1. cubic scandium trifluoride: GGA-PBEsol volume 16.2 Å³/atom; vs observed: volume = 16.15 Å³/atom (300 K, diffraction)
2. Ni2GaBi (space group Pmc2_1): GGA-PBE density of states within about 0.2 eV of the Fermi level 0.342 states/eV per atom
3. LiSbSe2 (space group Cm): PET-OMAD-S+D3(BJ) (machine-learned potential) volume 21.7 Å³/atom
4. InGaNSb (space group P3m1), +3% biaxial strain in the (0001) plane, other dimensions held: MACE-MPA-0 (machine-learned potential) energy relative to the unstrained cell 13.85 meV/atom, mean in-plane stress, positive in tension 3.126 GPa
5. Fe2CoPt (space group P2/m): PET-OMat-S (machine-learned potential) (remark: without LO-TO splitting) top optical phonon 272 cm-1
6. Ti2Si (space group R-3m): DFT-LDA density of states within about 0.2 eV of the Fermi level 0.511 states/eV per atom
7. B2 TiZn (space group Pm-3m), +0.8% biaxial strain in the (001) plane: WC volume 14.8 Å³/atom
8. tetragonal zirconium oxide, at 5 GPa: r²SCAN lowest optical phonon at the zone centre (negative if imaginary) 134.3 cm⁻¹
9. GeSi3O8 (space group P312), P312 order with 50% unlike pairs: r²SCAN energy relative to the P3 order 0.067 meV/atom
10. InScN2 (space group Pna21), -2.4% uniaxial strain along [100]: PET-OMAD-S (machine-learned potential) energy relative to the unstrained cell 2.940 meV/atom, uniaxial stress, positive in tension -2.690 GPa
11. Ba2Mn2Sb2O (space group P6_3/mmc), +2% biaxial strain in the (0001) plane, other dimensions held: GGA-PBEsol spin polarisation near the Fermi level -46.50 %, largest spin moment on one atom 4.096 μB, energy relative to the unstrained cell 7.505 meV/atom, mean in-plane stress, positive in tension 2.302 GPa
12. Co6HfSiGe5 (space group P6mm): PET-OMat-S (machine-learned potential) bulk modulus 177 GPa
13. PtFeCoNi (space group Pmm2): GGA-PBEsol density 12.82 g/cm³, mean distance to the nearest neighbour 2.499 Å, lattice constant a 2.610 Å, lattice constant b 3.509 Å, lattice constant c 5.213 Å, mean distance from the Pt site to its 12 nearest neighbours 2.592 Å
14. Cd5ZnO6 (space group P-3m1), at 20 GPa: r²SCAN change in volume -9.677 %
15. yttrium(III) chloride (YCl3), two-dimensional structure, -0.75% biaxial strain in its plane: HSE06@PBE theoretical smallest direct gap 6.704 eV
16. In2GaAl3P6 (space group P-4m2), -3% biaxial strain in the (110) plane, other dimensions held: optB88-vdW hole mass (harmonic mean over directions) 0.280 m_e